| Formula | Symmetry | System | Theory | Calculated band gap [eV] | experiment |
|---|---|---|---|---|---|
| wurtzite gallium(III) arsenide | P6_3mc, no. 186 | - | PBEsol0 | 1.79 | GaAs (phase not stated): band gap 1.4 eV (cesiated surface) |
| In3Ga2AlP6 | P3m1, no. 156 | - | HSE06 | 1.40 | - |
| InGaAlAs3 | P6_3mc, no. 186 | - | HSE06 | 0.97 | - |
| CoNiGe2 | Pmn21 | +2.25% shear strain between [001] and [010] | rSCAN | 0.00 | - |
| Pb2SnTiO6 | R3m, no. 160 | - | PBE0 | 4.66 | - |
| AlBNP | P3m1, no. 156 | at the lattice parameters of GaBNP | PBE+D3(BJ) | 0.00 | - |
| β-Si3N4 | P63/m | at 7.5 GPa | PBE | 4.41 | Si3N4 (amorphous) at ambient pressure: band gap 5.0 eV (approximate value) |
| Na3BrI2 | P-3m1, no. 164 | - | PBE0@PBE | 5.04 | - |
| InGaP2 | P3m1, no. 156 | - | HSE06@PBE | 1.43 | InGaP2 (alloy, F-43m): band gap 1.9 eV (295 K) |
| YVN2Br2 | R3m, no. 160 | at 1.5 GPa | r2SCAN+rVV10 | 0.99 | - |
| SmO | P63/mmc | at 12 GPa | r2SCAN | 0.00 | - |
| Al7Ga2P3As6 | Cm, no. 8 | under uniaxial strain of -1.5% in the [100] direction | LDA | 1.14 | - |
| IrCo2Cu2Al10 | P4mm, no. 99 | (001) biaxial strain, ε = +2% | RPBE | 0.00 | - |
| otavite (cadmium(II) carbonate) | R-3c, no. 167 | (10-10) biaxial strain, ε = -3.6% | HSE06@PBE | 4.46 | - |
| W2TeO9 | Cmmm, no. 65 | under uniaxial strain of -1.2% in the [100] direction | PBE | 0.64 | - |
| Al5As3Sb2 | C2 | - | PBE | 1.31 | - |
| Ta2Ti3Si | P63/mmc | on the lattice of Ta2V3Si | PBEsol | 0.00 | - |
| SnSiC2 | P-4m2, no. 115 | - | WC | 1.07 | - |
| Ge2SnSiO8 | Pm, no. 6 | under biaxial strain of +1% in the (001) plane, other dimensions fixed | HSE06@PBE | 3.30 | - |
| Pb2ZrSnO6 | P4mm, no. 99 | - | r2SCAN | 2.82 | - |
| Sr2ZrSnO6 | I4/m, no. 87 | (001) biaxial strain, ε = +1.5% | PBEsol | 4.03 | - |
| Rb2CaZnF6 | P4/mmm, no. 123 | - | LDA | 4.53 | - |
| CuZr | Pm-3m | +1% uniaxial strain along [110] | PBE | 0.00 | - |
| LaAlH6 | R-3m, no. 166 | (0001) biaxial strain, ε = +0.5% | GW (G₀W₀@PBE) | 3.74 | - |